First-principles data

| crystal | space group | lab value | functional | atomic volume [Å³/atom] |
|---|---|---|---|---|
| AlIn3Ga4Sb8 | Cm | - | MACE-MPA-0 (machine-learned potential) | 32.1 |
| AlInGaPSb2 | C2221 | - | PET-OMAD-S (machine-learned potential) | 27.4 |
| HfZrSe4 | #12 | - | PBE+D3(BJ) | 24.2 |
| hexagonal NbSi2 | - | volume 14.60 Å³/atom (diffraction) | GGA-PBE | 14.7 |
| NaCrSe2 | #166 | volume 20.50 Å³/atom (300 K, diffraction) | GGA-PBE | 21.1 |
| CoNi | #166 | - | optB88-vdW | 10.8 |
| PtCu | R-3m | - | LDA | 13.0 |
| InGa5N6 | #6 | - | PET-MAD-S 1.6 (machine-learned potential) | 12.0 |